Simulation summary

When HfN3TiW (#107) is calculated with DFT-HSE06, the calculated energy gap is 0.0 eV. When La4Pd3Pt3Y2 (#139) (same cell size and shape as Ca2La4Pd3Pt3) is calculated with optB88-vdW, the calculated energy gap is 0.0 eV. We ran DFT-HSE06 on AlCaMgPt2 (#119) and found that its calculated energy gap is 0.0 eV. When I2PtTe (#11) is calculated with r²SCAN+rVV10, the calculated energy gap is 0.8 eV. When ordered Mg0.25Zn0.75S0.25Te0.75 (#25) is calculated with SCAN, the calculated energy gap is 1.6 eV. We ran DFT-PBEsol on GeSi7 (Cm) (-0.8% biaxial strain in the (001) plane) and found that its calculated energy gap is 0.4 eV. We ran optB86b-vdW on RuIn3 (P42/mnm) (+0.8% uniaxial strain along [110]) and found that its calculated energy gap is 0.2 eV. When Cu3HfMnZn (#160) is calculated with DFT-r2SCAN (remark: not the ground state), the calculated energy gap is 0.0 eV. When ordered AuBr0.5I0.5 (#113) (-0.5% uniaxial strain parallel to [110]) is calculated with rVV10, the calculated energy gap is 1.3 eV. We ran DFT-HSE06 on Al2BiSbTe4 (#10) (P = 1 GPa) and found that its calculated energy gap is 0.0 eV. We ran DFT-HSE06 on AuGeSb (P3m1) (on the lattice of AuGeAs) and found that its calculated energy gap is 0.0 eV. We ran LAK on CSi7 (#38) (+2.25% [100]/[001] shear strain) and found that its calculated energy gap is 0.0 eV. When gamma-Si3N4 (Fd-3m) is calculated with optB88-vdW, the calculated energy gap is 3.5 eV. In the lab, Si3N4 (Fd-3m) shows a band gap of 4.85 eV (powder, soft X-ray emission and absorption). We ran DD-r²SCANH on AlBrS (#12) (same cell size and shape as AlSCl) and found that its calculated energy gap is 5.2 eV. When Ag2PSe4 (I-42m) is calculated with DFT-HSE06, the calculated energy gap is 0.0 eV. When As3Cd3Ga3S2Se (#8) is calculated with DFT (LDA), the calculated energy gap is 0.2 eV. When Ba4BiOP (#107) (+0.75% [100]/[001] shear strain) is calculated with DFT-HSE06, the calculated energy gap is 1.1 eV. We ran AM05 on Cl2Cs2F4S (#87) (same cell size and shape as Cs2SeF4Cl2) and found that its calculated energy gap is 2.4 eV. When GeInLaSi (#156) is calculated with r²SCAN+SOC, the calculated energy gap is 0.0 eV. We ran MN12-SX on PbSe (#160) and found that its calculated energy gap is 1.8 eV. Experimentally, PbSe (rocksalt, Fm-3m) has a band gap of 0.26 eV (direct). We ran DFT-HSE06 on ordered Hg0.2Zn0.8Te (#119) (P = 2 GPa) and found that its calculated energy gap is 1.7 eV. We ran HSE06+D3 on Al4Te3SeAt4 (P1) (at 1 GPa) and found that its calculated energy gap is 1.9 eV. We ran DFT-HSE06 on CuPt2Zn (#47) and found that its calculated energy gap is 0.0 eV. We ran HISS on CMoN2Ta2 (#6) and found that its calculated energy gap is 0.0 eV. When LaPbO2Br (I4mm) is calculated with DFT-r2SCAN, the calculated energy gap is 3.4 eV. We ran HSE06+D3(BJ) on BiOS2Sb (#129) and found that its calculated energy gap is 0.5 eV. We ran DFT-HSE06 on BiLi2SbTe4 (#10) and found that its calculated energy gap is 1.3 eV. When AuSi (Pnma) is calculated with DFT-r2SCAN, the calculated energy gap is 0.0 eV. We ran DD-r²SCANH on Rb2Se3Si (#2) and found that its calculated energy gap is 4.0 eV. We ran r²SCANh+SOC on Cl5In3Na2 (#12) and found that its calculated energy gap is 2.5 eV. When Al2As2BP (#156) (P = 6 GPa) is calculated with mBJ, the calculated energy gap is 1.1 eV. When ordered Mg0.25Cd0.5Hg0.25Te (#111) is calculated with DFT-HSE06, the calculated energy gap is 1.4 eV.